Calculated properties

ScCuSi (space group Pnma) / DFT (r2SCAN) / volume: 15.6 Å³ per atom
CaAuBi (space group P63mc) / LAK / calculated band gap: 0.00 eV
Ti2NbMo3 (space group C2/m) / DFT (PBEsol) / formation energy: -0.09 eV per atom
RhSn2 (space group Cmce) / DFT (r2SCAN) / density of states within about 0.4 eV of the Fermi level: 0.348 states/eV per atom
Ru2Ni4Al2C (space group P4/mmm) / DFT (r2SCAN) / density: 8.034 g/cm³ / mean distance to the nearest neighbour: 2.182 Å / lattice constant a: 3.747 Å / lattice constant c: 7.402 Å / mean distance from Ru to its nearest neighbour: 1.934 Å
Sc4CoZnAlGa (space group R3m), 1:1 superlattice / BEEF-vdW / magnetic moment: 0.07 μB per atom
ZrTiCl4Br4 (space group P2), 1:1 superlattice / HSE06+D3 / density: 3.259 g/cm³ / mean distance to the nearest neighbour: 2.408 Å / lattice constant a: 6.130 Å / lattice constant c: 6.413 Å / β of the conventional cell: 104.0 ° / mean distance from Zr to its 6 nearest neighbours: 2.538 Å
MgMnSe2 (space group P4/nmm), 2 + 2 superlattice / HISS (remark: not the ground state) / calculated band gap: 1.83 eV
chalcopyrite cadmium silicon diphosphide / DFT (r2SCAN) / volume: 21.2 Å³ per atom
PtSn4-type IrSn4 / hybrid DFT (HSE06) / calculated band gap: 0.00 eV; vs lab value: IrSn4 (I41/acd): band gap 0 eV (a metal, no gap)
BaPt2CuAgAu (space group Pma2), 2 + 2 superlattice / hybrid DFT (HSE06) / density of states within about 0.4 eV of the Fermi level: 0.229 states/eV per atom
SnGeSi6 (space group I-4), 1:1 superlattice / DFT (PBEsol) (remark: doubtful) / electron effective mass: 0.26 electron masses
ScInO3 (space group R3c) / hybrid DFT (HSE06) / formation energy: -2.69 eV per atom
HfSnPb (space group Amm2), 1 + 1 superlattice / PET-MAD-S 1.6 (machine-learned potential) / elastic Debye temperature: 169.7 K
Ba2CaMgPb2 (space group Pmc21), 1:1 superlattice / DFT (PBEsol) / volume: 34.9 Å³ per atom
NpAlGa (space group P6/mmm), 2 + 2 superlattice / DFT (LDA) / calculated band gap: 0.00 eV
NaTaO3 (space group R3c) / WC / electron effective mass: 0.52 electron masses
Mo3Cd (space group Pm-3n) / DFT (PBEsol) / volume: 15.9 Å³ per atom
TaTiCo2 (space group P4/mmm), 1:1 superlattice / MACE-MPA-0 (machine-learned potential) / shear modulus (Hill average): 18.36 GPa / Young's modulus (Hill average): 53.35 GPa / Poisson's ratio (Hill average): 0.453 / longitudinal speed of sound in a polycrystal: 4.549 km/s / transverse speed of sound in a polycrystal: 1.329 km/s / elastic Debye temperature: 187.8 K
SrMg2SnGe (space group I4mm), 3:3 superlattice / DFT (r2SCAN) / formation energy: -0.51 eV per atom
BaLiCuO2 (space group P-4m2), 2 + 2 superlattice / MACE-MPA-0 (machine-learned potential) / volume: 16.6 Å³ per atom
rutile-type ruthenia / PET-OMat-S (machine-learned potential) / shear modulus (Hill average): 108.3 GPa / Young's modulus (Hill average): 285.1 GPa / elastic constant C11: 304.8 GPa / elastic constant C12: 226.4 GPa / elastic constant C13: 189.4 GPa / elastic constant C33: 552.5 GPa
GeSeS (space group P-4m2), 2:2 superlattice / GW (G₀W₀@HSE06) / calculated band gap: 1.66 eV
V4InGaC2 (space group P-6m2), 1 + 1 superlattice / SCAN+rVV10 (remark: doubtful: it includes the strain energy of another functional's geometry) / formation energy: -0.53 eV per atom
MoWCr4 (space group Pmma), 2:2 superlattice / DFT (r2SCAN) / density of states within about 0.4 eV of the Fermi level: 1.220 states/eV per atom
LaFePdSb2 (space group P4/nmm) / WC / density of states within about 0.4 eV of the Fermi level: 0.895 states/eV per atom
Ti4InPb (space group Amm2), 1 + 1 superlattice / PET-OMat-S (machine-learned potential) / bulk modulus: 98 GPa
MnCo2Sn (space group P4/mmm) / DFT (LDA) / density of states within about 0.4 eV of the Fermi level: 0.603 states/eV per atom / spin polarisation near the Fermi level: 24.27 % / largest spin moment on one atom: 2.996 μB; vs lab value: MnCo2Sn (L2_1, Fm-3m): ordered moment 3.6 μB (for Mn)
Ti6SnGeN2 (space group C2/m), 2:2 superlattice / DFT (PBEsol) / density of states within about 0.4 eV of the Fermi level: 0.605 states/eV per atom / shear modulus (Hill average): 83.67 GPa / Young's modulus (Hill average): 214.4 GPa / Poisson's ratio (Hill average): 0.281 / longitudinal speed of sound in a polycrystal: 6.728 km/s / transverse speed of sound in a polycrystal: 3.711 km/s
Ta2CSeTe, ultrathin sheet, parallel-stacked bilayer, Te on top of Ta / HSE06+D3(BJ) / density of states within about 0.2 eV of the Fermi level: 0.167 states/eV per atom
Ba6SnGeO2 (space group Pmma), 2 + 2 superlattice / BLYP+D3 (remark: doubtful: it includes the strain energy of another functional's geometry) / formation energy: -1.65 eV per atom
Sc3C (space group R-3m) / MGGAC / density of states within about 0.4 eV of the Fermi level: 0.913 states/eV per atom